DFT results

HSE06 predicts that SrBe₂N₂ (space group I4/mcm) has a calculated VBM–CBM gap of 3.06 eV.

HSE06 predicts that RaY₂NiO₅ (space group Immm) has a calculated minimum direct band gap of 4.13 eV.

HSE06 gives CuInTeS (space group I2₁2₁2₁) a volume per atom of 25.8 Å^3/atom.

HSE06 predicts that Ca2ScSbO6 (space group P21/c) has a κL along the highest-κL direction (HSE06, 300 K) of 7.09 W/(m K).

r²SCAN+rVV10 gives Sb2Te3 (space group Pnma) a shear modulus G of 9 GPa and a tensile modulus of 23 GPa. When Sb2Te3 (R-3m) is measured, the shear modulus is 18 GPa (polycrystal, 300 K, resonant ultrasound) and the Young's modulus is 45 GPa (polycrystal, 300 K, resonant ultrasound).

r²SCAN+rVV10 predicts that MgZrI₆ (space group P3̄1c) has a crystal density of 4.80 g/cm³, an energy relative to the most stable decomposition products of -3 meV atom⁻¹ and a cohesive energy Ec of 3.19 eV per atom.

r²SCAN+rVV10 predicts that ZrNbO₄ (space group C2/m) has a magnetic moment per atom of 0.00 μB/atom.

r²SCAN predicts that Ta2NbB2 (space group P4/mbm) has a calculated VBM–CBM gap of 0.00 eV.

r²SCAN+rVV10 gives MgHgGe2P4 (space group I-4) a lattice thermal conductivity along the most conductive direction at room temperature (BTE, r2SCAN) of 6.15 W/(m K).

strained cells' levels (r²SCAN, without spin-orbit coupling) gives BaCaSn (space group Pnma) an electron deformation potential of 2.8 eV.

r²SCAN+rVV10 predicts that the (0001) surface of In3Se2 (space group R-3m) has a work function of 4.16 eV.

r²SCAN gives Zr3Cu2Tl2 (space group I4/mmm) a crystal density of 9.39 g/cm³, an energy relative to the most stable decomposition products of 192 meV atom⁻¹, a cohesive energy Ec of 4.16 eV per atom and a density of states at the Fermi energy of 0.50 per eV per atom.

r²SCAN predicts that Tl₂VF₅ (space group P4/mmm) has an E_f of -2.62 eV per atom.

r²SCAN predicts that Mg₂Ta₂O₇(010) surface (space group C2/m) has a surface energy of 0.83 J/m2.

r²SCAN+rVV10 gives Ta₂NiAs(112̄) surface (space group P2₁/m) (spin polarization neglected) a work function of 4.46 eV.

r²SCAN predicts that In2Te2S (space group Imm2) has a shear modulus G of 12 GPa and a tensile modulus of 30 GPa.

r²SCAN predicts that Mg₂InAsN₄ (space group Pmn2₁) has a volume per atom of 12.8 Å^3/atom.

r²SCAN gives Sc2Fe3Si (space group P63/mmc) a T_vis (daylight, 10 nm thick film) of 19 %, a plasmonic quality factor −ε1/ε2 at 633 nm of 0.05, a reflectance at 633 nm of 57 %, a polarization-dependent reflectance difference (633 nm) of 12 points, an avg. imaginary dielectric constant from band-to-band transitions (800–2500 nm) of 43.6 and a mean absorption cross section per unit volume of a small sphere in water at wavelengths from 700 to 1350 nm of 3.7 μm² per μm³.

r²SCAN gives Rh₂InSi (space group Pmmn) an intermediate principal plasma energy normalized to the largest of 0.92, a fraction of incident solar radiation absorbed by a flat surface of 43 %, a T_vis (daylight, 10 nm thick film) of 33 %, a plasmonic quality factor −ε1/ε2 at 633 nm of 0.07, a reflectance at 633 nm of 51 % and a polarization-dependent reflectance difference (633 nm) of 21 points.

HSE06 gives diopside (CaMgSi2O6) (space group C2/c) a high-frequency dielectric constant ε∞ of 2.77, a lowest zone-center optical phonon frequency of 111 cm^-1 and a highest optical phonon frequency for q → 0 including the nonanalytic term of 1141 cm^-1.

r²SCAN+rVV10 predicts that Ca2PBr (space group R-3m) has an E_f of -1.81 eV per atom.

r²SCAN gives the (01-18) surface of Ti5Al2CN2 (space group R3m) a surface energy of 2.16 J/m2.

r²SCAN gives Li₂AgGa (space group F4̄3m) a magnetic moment per atom of 0.00 μB/atom.

r²SCAN gives D022 HfAl3 (space group I4/mmm) a shear modulus G of 94 GPa and a tensile modulus of 221 GPa.

r²SCAN+rVV10 predicts that La₂O₂Te (space group P3̄m1) has a magnetic moment per atom of 0.00 μB/atom.

r²SCAN+U gives LiNiRhF₆ (space group P4₂nm) a bulk modulus B0 of 92 GPa.

r²SCAN, with independent particles predicts that Sc3Te3Se (space group I4132) has a film k at 365 nm of 1.49 and a film refractive index at 365 nm of 2.87.

HSE06 gives Tl₂ThTe₃ (space group C2/m) a calculated minimum direct band gap of 2.18 eV.

r²SCAN gives K3GaS3 (space group P21/c) a crystal density of 2.41 g/cm³, an energy relative to the most stable decomposition products of -22 meV atom⁻¹ and a cohesive energy Ec of 3.36 eV per atom.

r²SCAN predicts that BaAg(SO4)2 (space group C2/m) (remark: without LO-TO splitting) has a highest Γ-point phonon frequency of 1298 cm^-1.

r²SCAN predicts that YZr₂N₃ (space group I4/mmm) has a crystal density of 6.78 g/cm³, an energy relative to the most stable decomposition products of 46 meV atom⁻¹ and a density of states at the Fermi energy of 0.25 per eV per atom.

r²SCAN gives Ga₂ZrO₅ (space group Pnma) an E_f of -2.62 eV per atom.